rutile-type silicon dioxide
functional: hybrid DFT (HSE06)
theoretical band gap: 7.78 eV
expt.: optical gap = 8.75 eV (single crystal, 290 K, optical absorption threshold)

In3Te2S2 (C2/m, no. 12)
functional: DFT-PBEsol
mean atomic volume: 25.9 Å^3/atom